- cubic NbFeSb (niobium iron antimonide) (F4̄3m, no. 216): DFT-r2SCAN Poisson's ratio (Hill) 0.288, longitudinal wave velocity of the polycrystalline aggregate 5.876 km/s, isotropic aggregate VS 3.207 km/s, Debye characteristic temperature from elastic data 411.6 K [observed: Debye temperature = 375 K (polycrystal, calorimetric, C/T vs T² fit below 11 K)]